Computed values

DFT (PBE) gives the (010) surface of Pb3HgSeTe3 (Amm2) (6.1 Å film) a calculated smallest direct gap of 0.834 eV. HSE06@PBE gives B2 potassium chloride (Pm-3m) a calculated smallest direct gap of 6.357 eV. Experimentally, KCl (Fm-3m) has a band gap of 8.69 eV. hybrid DFT (HSE06) gives the (11-20) surface of Ge5Si (P3m1) (8.1 Å film, hydrogen-capped) a calculated smallest direct gap of 1.888 eV. hybrid DFT (HSE06) gives the (111) surface of antifluorite Li2Se (Fm-3m) (10.3 Å film) a calculated smallest direct gap of 4.017 eV. DFT (r2SCAN) predicts that a (10-10)-oriented 2H-SiGe surface (13.6 Å film, hydrogen-capped) has a calculated smallest direct gap of 0.929 eV. DFT (PBEsol) gives a (001)-oriented scheelite-type sodium perrhenate surface (8.7 Å film) a calculated smallest direct gap of 3.501 eV. GLLB-SC predicts that a free-standing 2D crystal of indium monoselenide (InSe) (R3m) (2 layers) has a calculated smallest direct gap of 1.988 eV. In experiments on bulk InSe (rhombohedral, R3m), the smallest direct gap is 1.35 eV. HSE06@PBE gives a sheet of BiTeI (P3m1) (3 layers) a calculated smallest direct gap of 1.546 eV. When bulk BiTeI (P-3m1) is measured, the band gap is 0.38 eV. DFT (PBEsol) gives a (110)-oriented γ-copper(I) iodide surface (F-43m) (8.4 Å film) a calculated smallest direct gap of 1.681 eV. Experiment gives bulk CuI (zincblende, F-43m) a band gap of 3.1 eV. PBE0@PBE gives tetragonal silver gallium sulfide a calculated smallest direct gap of 2.755 eV. When it is measured, the band gap is 2.7 eV. hybrid DFT (HSE06) predicts that As2Sb2SeTe5 (Pm) (remark: doubtful: the step to a band edge, which was taken from another method's bands, may not hold here) has a calculated smallest direct gap of 0.429 eV. HSE06@PBE gives the (11-20) surface of CaHfO2F2 (R3m) (3.7 Å film) a calculated smallest direct gap of 6.250 eV. HSE06@PBE predicts that gallium(II) sulfide (GaS) (P-6m2) has a calculated smallest direct gap of 2.396 eV. Experimentally, GaS (P63/mmc) has a smallest direct gap of 2.79 eV (powder, diffuse reflectance). RPBE+D3 predicts that a (110)-oriented zincblende cadmium telluride surface (F-43m) (7.0 Å film) has a calculated smallest direct gap of 1.623 eV. In experiments on bulk CdTe (F-43m), the band gap is 1.5 eV (bulk). HSE06@PBE gives Ba$_{6}$GeI$_{4}$Si (Fdd2) a calculated smallest direct gap of 0.706 eV. r²SCAN+rVV10 gives MgCdSe$_{2}$ (R3m) a calculated smallest direct gap of 1.799 eV. DFT (PBEsol) predicts that a (100)-oriented BaSrHfZrO$_{6}$ surface (I-4) (11.7 Å film) has a calculated smallest direct gap of 3.709 eV. DFT (PBEsol) predicts that Cs2PdI6 (I4/mmm) has a calculated smallest direct gap of 0.557 eV. optB88-vdW predicts that Sc$_{4}$AlN$_{5}$ (C2/m) has a calculated smallest direct gap of 1.355 eV. PBE0 gives a (11-20)-oriented ilmenite cadmium metastannate surface (5.5 Å film) a calculated smallest direct gap of 3.561 eV. When bulk CdSnO3 (ilmenite, R-3) is measured, the band gap is 3.07 eV. HSEsol predicts that Zn$_{3}$S$_{2}$Se (P3m1) has a calculated smallest direct gap of 2.669 eV. DFT (LDA) gives a (001)-oriented surface of lead selenite (PbSeO$_{3}$) (P2$_{1}$/m) (19.2 Å film) a calculated smallest direct gap of 2.967 eV. When bulk PbSeO3 (P21/m) is measured, the band gap is 3.17 eV. r²SCAN+D3(BJ) gives a (11-20)-oriented KO$_{3}$Cl phase II surface (R3m) (14.3 Å film) a calculated smallest direct gap of 5.637 eV. When bulk KO3Cl (P21/m) is measured, the band gap is 8.0 eV (reflection and photoemission yield spectra). HSE06+D3(BJ) predicts that a (11-20)-oriented LaY$_{3}$O$_{6}$ surface (P3m1) (3.7 Å film) has a calculated smallest direct gap of 4.092 eV. PBE0@PBE gives a (11-20)-oriented wurtzite aluminum arsenide surface (P6$_{3}$mc) (12.1 Å film) a calculated smallest direct gap of 2.978 eV. Measurements on bulk AlAs (zincblende, F-43m) find a smallest direct gap of 3.03 eV (300 K, excitonic gap, photoluminescence). DFT (LDA) predicts that a (11-20)-oriented CdHg$_{2}$Te$_{3}$ surface (P3m1) (6.9 Å film) has a calculated smallest direct gap of 1.150 eV. DFT (LDA) gives a (001)-oriented alpha-cristobalite silica surface (7.1 Å film) a calculated smallest direct gap of 3.475 eV. Experiment gives bulk SiO2 (P42/mnm) an optical gap of 8.75 eV (single crystal, 290 K, optical absorption threshold). HSE06@PBE gives a (001)-oriented surface of lutetium tantalate (LuTaO$_{4}$) (P2/c) (5.2 Å film) a calculated smallest direct gap of 5.039 eV. DFT (PBEsol) gives a (100)-oriented surface of zirconium germanate (ZrGeO$_{4}$) (Cmmm) (6.5 Å film) a calculated smallest direct gap of 1.733 eV. HSE06@PBE gives a (010)-oriented GeSiO$_{4}$ surface (Pc) (14.1 Å film) a calculated smallest direct gap of 4.915 eV. PBE0@PBE gives a (001) film of YN (about 15 Å thick, with La for the outermost Y) (remark: doubtful) a calculated smallest direct gap of 1.886 eV. hybrid DFT (HSE06) predicts that the (100) surface of rutile TiO2 (P42/mnm) (13.9 Å film) has a calculated smallest direct gap of 3.671 eV. As measured, bulk TiO2 (rutile, P42/mnm) has a smallest direct gap of 3.2 eV.